Calculated properties

InSbS3 (No. 36), on the lattice of InAsS3 | PBEsol+D3 | calculated energy gap: 0.4 eV
HfN (No. 194), on the lattice of NbN | r2SCAN | calculated energy gap: 0.0 eV [measured: unstrained HfN (Fm-3m): band gap 0 eV (a metal, no gap)]
RbAg2RhF6 (No. 148), +1.6% biaxial strain in the (11-20) plane, other dimensions held | rVV10 | calculated energy gap: 1.3 eV
BI3 (P63/m), at 4 GPa | r²SCAN+D4 | calculated energy gap: 2.5 eV
Cs2HfBr6 (No. 164) | r²SCANh | calculated energy gap: 4.4 eV
Li3Tl2Br5 (C2/m) | HSE06 | calculated energy gap: 4.0 eV
rocksalt NaBr, at 3 GPa | HSE06@PBE | calculated energy gap: 5.7 eV [measured: NaBr (NaCl structure, Fm-3m) at ambient pressure: band gap 7.5 eV]
Rb (No. 70) | HSE06 | calculated energy gap: 0.0 eV [measured: Rb (phase not stated): band gap 0 eV (a metal, no gap)]
CsNa2SbSe2S2 (No. 42) | HSE06 | calculated energy gap: 3.0 eV
Ti5NbRh2 (No. 115) | HSE12+SOC | calculated energy gap: 0.0 eV
YZrPd2 (No. 38) | HISS | calculated energy gap: 0.0 eV
MgPdGa (No. 187) | LDA | calculated energy gap: 0.0 eV
NiAgIn4 (P4/mmm) | r2SCAN | calculated energy gap: 0.0 eV
Mg2PbS3 (P-3m1), +2% biaxial strain in the (0001) plane | M05 | calculated energy gap: 2.7 eV
Rb4OBrI (No. 107) | HSE06 | calculated energy gap: 1.9 eV
B5P2AsBi2 (No. 5), at 10 GPa | GW (G₀W₀@r²SCAN) | calculated energy gap: 1.5 eV